Computed values

[PBE+D3(BJ)] LiCu3O2 [No. 166], pressure: 2.5 GPa: mean atomic volume = 12 Å^3/atom
[PBEsol] Y2GeSiO7 [No. 12], -1% uniaxial strain parallel to [100]: mean atomic volume = 13 Å^3/atom
[PET-MAD-S 1.6+D3(BJ) (machine-learned potential)] W3MoSe4Te4 [No. 25], -1% uniaxial strain parallel to [001]: mean atomic volume = 23 Å^3/atom
[PBEsol] Li2MnV3O8 [R3m]: mean atomic volume = 10 Å^3/atom
[PET-OMAD-S (machine-learned potential)] GeTaCSn [No. 156]: mean atomic volume = 18 Å^3/atom
[rev-vdW-DF2] MoSTe [No. 6]: mean atomic volume = 22 Å^3/atom
[MACE-MPA-0 (machine-learned potential)] AlCu [No. 187], -2% uniaxial strain parallel to [1-100]: mean atomic volume = 13 Å^3/atom; vs measured: unstrained AlCu (C2/m): volume 14.03 Å³/atom (diffraction)
[PBE] Y3Ga2AlN6 [No. 8]: mean atomic volume = 15 Å^3/atom
[PET-OMat-S (machine-learned potential)] K2Ge2Se5 [No. 15] (remark: doubtful: it relaxed to a cell whose proportions differ from the given one's by over 8%): mean atomic volume = 35 Å^3/atom; vs measured: K2Ge2Se5 (P21/m): volume 32.08 Å³/atom (diffraction)
[PBE] tetragonal LaOCl, +1.5% equibiaxial strain in (100): mean atomic volume = 20 Å^3/atom; vs measured: unstrained LaOCl (P4/nmm): volume 19.47 Å³/atom (293 K, diffraction)
[PET-OMat-S (machine-learned potential)] Na3SbS3 [No. 161], pressure: 6 GPa: mean atomic volume = 20 Å^3/atom
[PET-OMAD-S (machine-learned potential)] Hf5Al2C3 [No. 166], -1.2% uniaxial strain parallel to [11-20]: mean atomic volume = 15 Å^3/atom